Crystal, Symmetry, Functional, Calculated Eg [eV], experiment
tetragonal CuRh₅Sc₂B₂, P4/mbm, r2SCAN meta-GGA, 0.00, -
LaBiOS2, P4/nmm, HSE06+D3, 1.18, "band gap = 1.1 eV (layered BiS2-type, ceramic, 300 K, ultraviolet photoemission)"
K2NaSb, P63/mmc, HSE06 hybrid DFT, 0.95, -
tetragonal Li₄N₄C, P4/mmm, r2SCAN meta-GGA, 2.14, -
MgHfN2, R-3m, HSE06 hybrid DFT, 2.17, -
orthorhombic PtKCsP₂, Cmcm, r2SCANh, 1.78, -
tetragonal NaSiBO₄, I4̄, an optimally tuned hybrid, 10.04, -
trigonal zirconium nitride iodide (ZrNI), P3̄m1, r2SCAN meta-GGA, 1.01, -